[PBEsol] RuRhAl₂ in P4/mmm, tetragonal, palladium on the rhodium site, sublattice concentration 1/8 (remark: doubtful): N(E) within ~0.4 eV of E_F = 0.361 states/eV per atom
[LDA] ScV4N5 in P4/mmm: N(E) within ~0.4 eV of E_F = 0.642 states/eV per atom
[WC] Pd3Pt2NiSi3 in Pm: N(E) within ~0.4 eV of E_F = 0.242 states/eV per atom
[PBE] In in I4/mmm: N(E) within ~0.4 eV of E_F = 0.463 states/eV per atom
[PBEsol] Au2Cu2In3Sn in P3m1, Ni substituting for Au (next to 2 Cu, 3 In and 3 Sn), 25% Ni: N(E) within ~0.4 eV of E_F = 0.402 states/eV per atom
[PBE] B1 TiC, neutral titanium monovacancy, periodic cell with 32 atoms: N(E) within ~0.4 eV of E_F = 0.249 states/eV per atom
[LDA] Ge₂InSbTe₅ in P3m1, trigonal, boron on the germanium site (site 1 of 2), sublattice concentration 1/8: N(E) within ~0.4 eV of E_F = 0.307 states/eV per atom
[r2SCAN+rVV10] VTaNbC3 in P3m1, Hf substituting for V, 1 in 4: N(E) within ~0.4 eV of E_F = 0.373 states/eV per atom
[LDA] MgAu2PbSn2 in R3m, Ge substituting for Sn (3-fold site), 12.5% Ge: N(E) within ~0.4 eV of E_F = 0.399 states/eV per atom
[PBE] C15b Laves phase MgCu₄Sn, bismuth on the tin site, sublattice concentration 1/4: N(E) within ~0.4 eV of E_F = 0.204 states/eV per atom
[PBEsol] Nb3Ir in Pm-3n, neutral Nb vacancy, 32-atom cell: N(E) within ~0.4 eV of E_F = 0.800 states/eV per atom
[PBEsol] Ti₂TaNi₂Al₁₁ in P4mm, tetragonal, neutral titanium-on-nickel antisite defect (next to 12 Al), periodic cell with 32 atoms: N(E) within ~0.4 eV of E_F = 0.490 states/eV per atom
[PBE] WMo₂TiSe₈ in P6̄m2, hexagonal: N(E) within ~0.4 eV of E_F = 0.178 states/eV per atom
[PBE+D3(BJ)] W₂MoVS₈ in Pmm2, orthorhombic: N(E) within ~0.4 eV of E_F = 0.243 states/eV per atom
[r2SCAN+rVV10] Cd₆SnSb in P4/mmm, tetragonal, aluminum on the tin site, sublattice concentration 1/4 (remark: doubtful): N(E) within ~0.4 eV of E_F = 0.334 states/eV per atom
[r2SCAN+rVV10] NbSiAs in P4/nmm, tetragonal, tantalum on the niobium site, sublattice concentration 1/8: N(E) within ~0.4 eV of E_F = 0.223 states/eV per atom
[LDA] CoNi in R3̄m, rhombohedral: N(E) within ~0.4 eV of E_F = 1.308 states/eV per atom, spin polarisation in the vicinity of the Fermi level = -58.91 %, largest on-site spin moment = 1.544 Bohr magnetons; vs measured: CoNi (alloy, Fm-3m): ordered moment = 1.8 μB (for Co, neutron diffuse scattering)
[PBE] Pd₄GeSi₃ in R3, rhombohedral, arsenic on the germanium site, sublattice concentration 1/4: N(E) within ~0.4 eV of E_F = 0.372 states/eV per atom
[r2SCAN+D3(BJ)-ATM] TiVO4 in Pc: N(E) within ~0.4 eV of E_F = 0.256 states/eV per atom, spin polarisation in the vicinity of the Fermi level = 99.68 %, largest on-site spin moment = 0.808 Bohr magnetons
[PBEsol] TaNbN₂ in Pmm2, orthorhombic, carbon on the nitrogen site (next to 2 Nb and 4 Ta), 25% C-doped: N(E) within ~0.4 eV of E_F = 0.339 states/eV per atom
[r2SCAN] Nb₄RuAlC₂ in P3̄m1, trigonal, boron on the carbon site (site 1 of 3), 25% B-doped (remark: doubtful: the average over energy may be far from the value at the Fermi level itself, and can even change the other way): N(E) within ~0.4 eV of E_F = 0.467 states/eV per atom
[WC] Ga₂NP in P3m1, trigonal, biaxially strained by -2% in the (0001) plane: N(E) within ~0.4 eV of E_F = 0.083 states/eV per atom
[PBEsol] SnGeSi₄ in Cm, monoclinic: N(E) within ~0.4 eV of E_F = 0.047 states/eV per atom
[WC] HfTi2NbN4 in P3m1: N(E) within ~0.4 eV of E_F = 0.395 states/eV per atom
[PBEsol] Zr₈CN₇ in C2/m, monoclinic: N(E) within ~0.4 eV of E_F = 0.304 states/eV per atom
[PBEsol] NiCu in P4/nmm, tetragonal, neutral nickel monovacancy, periodic cell with 32 atoms: N(E) within ~0.4 eV of E_F = 0.949 states/eV per atom, spin polarisation in the vicinity of the Fermi level = -38.88 %, largest on-site spin moment = 0.449 Bohr magnetons
[optB86b-vdW] MoW₂C₃ in R32, rhombohedral: N(E) within ~0.4 eV of E_F = 0.178 states/eV per atom, energy of mixing ΔE_mix (reference states: WC and MoC, both in space group P6̄m2) = -0.603 meV per atom
[PBEsol] TiMo₃CN₃ in P3m1, trigonal: N(E) within ~0.4 eV of E_F = 0.500 states/eV per atom
[PBE] ZnSiAs₂ in R3m, rhombohedral: N(E) within ~0.4 eV of E_F = 0.171 states/eV per atom
[PBE] Ta₃CrTe₄Se₄, freestanding sheet (remark: not the ground state): N(E) within ~0.4 eV of E_F = 0.451 states/eV per atom, spin polarisation in the vicinity of the Fermi level = 16.24 %, largest on-site spin moment = 2.970 Bohr magnetons
[PBE+D3(BJ)] TaW₂SnSe₃S₅ in P3m1, trigonal, neutral selenium monovacancy (next to 3 W), periodic cell with 48 atoms: N(E) within ~0.4 eV of E_F = 0.330 states/eV per atom
[RPBE] KBi₂ in I4₁/amd, tetragonal, rubidium on the potassium site, (001)-oriented, in-plane biaxial strain of +3.6%, 1 of 8 sites doped (remark: doubtful): N(E) within ~0.4 eV of E_F = 0.465 states/eV per atom